With MACE-MPA-0 (machine-learned potential), we obtain for hexagonal Al3 C6 Ta4 (P6$_{3}$/mmc) an elastic stiffness c44 of 146.6 GPa, a Poisson's ratio (Hill) of 0.270, a polycrystalline longitudinal sound velocity of 6.829 km s⁻¹, an isotropic aggregate V$_{S}$ of 3.832 km s⁻¹ and a Debye temperature from elastic constants of 566.9 K.

Calculations on monoclinic Br3 Sb1 (C2/m) with PET-MAD-S 1.6+D3(BJ) (machine-learned potential) (remark: without LO-TO splitting) yield a highest phonon wavenumber at q = 0 (without LO–TO splitting) of 196 cm⁻¹.

Calculations on tetragonal Cs1 F13 P4 (I-4) (under uniaxial strain of -2.25% in the [001] direction, other dimensions fixed) with SevenNet-l3i5 (machine-learned potential) yield a strain energy per atom of 0.542 meV per atom and a uniaxial stress (+ tensile, − compressive) of -0.446 GPa.

With DFT-PBE, we obtain for IrRuGeSi (Pmn21) an E$_{f}$ of -0.40 eV per atom.

With HSE06@PBE, we obtain for monoclinic Ge1 O4 Sn1 (P2$_{1}$/c) (+1% (001) biaxial strain) a theoretical electronic band gap of 2.73 eV.

Experiment gives unstrained Fe6 Ge6 Zr1 (P6/mmm) a volume of 13.59 Å³/atom (diffraction). With MACE-MPA-0 (machine-learned potential), we obtain for hexagonal Fe6 Ge6 Zr1 (P6/mmm) (+2.4% (11-20) biaxial strain) an atomic volume of 14.3 Å^3/atom.

With LDA+U, we obtain for hexagonal Cl2 Mo1 P2 V1 (P-6m2) a density of states within about 0.2 eV of the Fermi energy of 0.977 states/eV per atom.

With DFT-PBE, we obtain for monoclinic C1 Cl2 P2 Sr2 (C2/m) (-3% biaxial (001) strain at constant perpendicular cell length) a hole effective mass (harmonic mean over directions) of 0.794 m0, a strain energy per atom of 11.00 meV per atom and a mean in-plane stress (negative in compression) of -2.205 GPa.

Experimentally, MgSe (zinc blende, F-43m) has a band gap of 4.05 eV (300 K). Calculations on wurtzite MgSe (P63mc) with HSE06+D3(BJ) yield a theoretical electronic band gap of 3.65 eV.

Calculations on L10 GaMn with DFT (LDA) (remark: not the ground state) yield a density of states within about 0.4 eV of the Fermi energy of 1.506 states/eV per atom and a maximum site-projected spin moment of 2.078 μ_B.

With SevenNet-l3i5 (machine-learned potential), we obtain for orthorhombic Co1 Pd1 Pt1 Zn1 (Pmm2) (+1% (100) biaxial strain) an atomic volume of 14.4 Å^3/atom.

With LAK, we obtain for hexagonal Al2 Ga2 Ni7 (P-6m2) a theoretical electronic band gap of 0.00 eV.

Calculations on LuVAg (Fmm2) with MACE-MPA-0 (machine-learned potential) (remark: doubtful: it relaxed to a cell whose proportions differ from the given one's by over 8%) yield a compression modulus of 73 GPa.

Calculations on BiTiO3 (R3m) with MACE-MPA-0 (machine-learned potential) yield a Hill-averaged shear modulus G$_{H}$ of 47.24 GPa, a Hill-averaged Young's modulus of 123.6 GPa, an elastic stiffness c11 of 179.7 GPa, an elastic stiffness c12 of 78.81 GPa, an elastic stiffness c13 of 74.27 GPa and an elastic stiffness c33 of 156.2 GPa.

With DFT-PBE, we obtain for Co6Pd (C2/m) (-2% biaxial strain in the (100) plane) a density of states within about 0.2 eV of the Fermi energy of 1.036 states/eV per atom, a DOS spin polarization near E$_{F}$ of -71.03 % and a maximum site-projected spin moment of 1.747 μ_B.

With DFT-PBEsol, we obtain for orthorhombic C1 Ge1 Se1 Zn1 (I2$_{1}$2$_{1}$2$_{1}$) (+1.5% (100) biaxial strain) a maximum first-shell bond length around germanium of 1.967 Å and a strain perpendicular to the (100) plane of -1.725 %.

Calculations on rutile GeO$_{2}$ (-2% (001) biaxial strain) with LAK yield an electron effective mass m* of 0.26 m0.

With DFT-PBEsol, we obtain for cubic Ba1 F1 H1 (F-43m) a lowest Γ-point phonon frequency excluding acoustic modes (imaginary reported as negative) of 187.5 cm⁻¹, a direction-averaged optical dielectric constant of 2.957, a static refractive index n(0) averaged over directions of 1.720 and a Δn (n$_{e}$ − n$_{o}$) of 0.000.

Calculations on trigonal Mo2 S2 Se1 Te1 (P3m1) (ε_[11-20] = +1%, uniaxial) with PBE+D3(BJ) yield an average transverse strain of -0.182 %.

Calculations on NbFeAl (Cm) with DFT-PBE yield a lattice parameter a of 8.505 Å, a length of lattice vector b of 4.997 Å, a unit cell dimension c of 8.165 Å and a β angle of the conventional unit cell of 90.00 °.

With DFT-PBEsol, we obtain for orthorhombic Co1 Cs2 Se2 (Ibam) (-0.8% (100) biaxial strain) (remark: not the ground state) a net spin moment of 0.60 μB per atom.

With SevenNet-0 (machine-learned potential), we obtain for A15 V$_{3}$Ga (Pm-3n) an atomic volume of 13.7 Å^3/atom.

With SevenNet-0 (machine-learned potential), we obtain for rhombohedral C1 Nb2 Si1 (R-3m) a compression modulus of 197 GPa.

Calculations on Li3TmV4O12 (P1) with PBE+U yield an E$_{f}$ of -2.60 eV per atom.